{"formula": "tetragonal ZnO (zinc monoxide)", "sg": "P4/nmm, tetragonal", "xc": "PBE+D3(BJ)", "volume per atom [A^3/atom]": 13.4, "experiment": "ZnO (P63mc): volume 11.80 Å³/atom (diffraction)"}
{"formula": "orthorhombic Ba2Co5Si4", "sg": "Cmce, orthorhombic", "xc": "DFT-PBE", "volume per atom [A^3/atom]": 16.7}
{"formula": "rhombohedral ordered Sn0.3Ge0.7", "sg": "R3m, rhombohedral", "xc": "rev-vdW-DF2", "volume per atom [A^3/atom]": 28.1}
{"formula": "marcasite-type FeSe2", "sg": "Pnnm", "case": "+3% uniaxial strain along [001]", "xc": "DFT-PBEsol", "remark": "doubtful", "volume per atom [A^3/atom]": 16.2, "experiment": "unstrained FeSe2 (Pnnm): volume 16.52 Å³/atom (198 K, diffraction)"}
{"formula": "K6ZnS4", "sg": "P63mc", "case": "+1.5% uniaxial strain along [11-20]", "xc": "MACE-MPA-0 (machine-learned potential)", "volume per atom [A^3/atom]": 29.7}
{"formula": "Mo2Re", "sg": "Fmmm", "case": "+1% biaxial strain in the (001) plane", "xc": "PET-OMat-S (machine-learned potential)", "volume per atom [A^3/atom]": 15.7}
{"formula": "rock-salt titanium(III) nitride", "sg": "Fm-3m, cubic", "xc": "DFT-PBE", "volume per atom [A^3/atom]": 9.6, "experiment": "volume 9.49 Å³/atom (diffraction)"}
{"formula": "orthorhombic BaSrPdO3", "sg": "Imm2, orthorhombic", "case": "pressure: 3 GPa", "xc": "DFT-PBEsol", "volume per atom [A^3/atom]": 15.6}
{"formula": "rhombohedral CaSnO3 (calcium metastannate)", "sg": "R-3, rhombohedral", "xc": "PBE+D3(BJ)", "volume per atom [A^3/atom]": 13.7, "experiment": "volume 13.29 Å³/atom (diffraction)"}
{"formula": "ZnSnO2", "sg": "P4mm", "xc": "DFT (LDA)", "volume per atom [A^3/atom]": 16.1}
{"formula": "hexagonal SiC (carborundum)", "sg": "P63/mmc, hexagonal", "xc": "GFN1-xTB (tight binding)", "volume per atom [A^3/atom]": 11.7, "experiment": "SiC (R3m): volume 10.36 Å³/atom (diffraction)"}
{"formula": "tetragonal AgVF6", "sg": "P42nm, tetragonal", "xc": "PBE+U", "volume per atom [A^3/atom]": 17.4}
{"formula": "Sc2InGa2N5", "sg": "R3m", "xc": "DFT-r2SCAN", "volume per atom [A^3/atom]": 10.9}
{"formula": "orthorhombic ordered W0.5Mo0.5O3", "sg": "Cmcm, orthorhombic", "case": "under biaxial strain of -4.5% in the (001) plane", "xc": "DFT-PBEsol", "volume per atom [A^3/atom]": 12.9}
{"formula": "monoclinic Ga7P4Sb3", "sg": "Cm, monoclinic", "case": "Cm ordered phase, 48% dissimilar pairs", "xc": "DFT-PBE", "volume per atom [A^3/atom]": 24.4}
{"formula": "tetragonal LiBe2SiGe", "sg": "P4/nmm, tetragonal", "case": "under biaxial strain of -0.5% in the (001) plane", "xc": "MACE-MPA-0 (machine-learned potential)", "volume per atom [A^3/atom]": 14.2}